Calculated properties

When a slab model of the (10$\bar{1}$0) surface of Ru (with a thickness of about 9 Å) is calculated with DFT-PBE, the vacuum work function is 4.75 eV.

When the (110) surface of CaB6 (space group Pm-3m) (14.7 Å film) is calculated with DFT (LDA), the vacuum work function is 5.33 eV. Measurements on CaB6 (Pm-3m) find a work function of 2.9 eV (thermionic emission).

When WC-type MoN (11$\bar{2}$0) (film thickness 10.0 Å) is calculated with DFT-r2SCAN, the vacuum work function is 4.29 eV. In the lab, MoN (phase not stated) shows a work function of 5.33 eV (capacitor top electrode material).

We ran DFT-PBE on MnP-type NiGe (100) (film thickness 8.1 Å) and found that its vacuum work function is 4.60 eV.

When rock-salt TaC (001) (film thickness 9.0 Å) is calculated with DFT-PBE, the vacuum work function is 3.51 eV. When it is measured, the work function is 4.3 eV ((001) face, experiment quoted from Aizawa).

We ran r2SCAN+rVV10 on RhPb$_2$ (101) (space group I4/mcm, tetragonal) (film thickness 11.0 Å) and found that its vacuum work function is 4.10 eV.

When alpha-ZrSi (100) (film thickness 6.9 Å) is calculated with optB88-vdW, the vacuum work function is 3.09 eV.

We ran DFT-PBE on Sr$_2$LaTaAs$_4$ (100) (space group C2/m, monoclinic) (film thickness 21.4 Å) and found that its vacuum work function is 1.79 eV.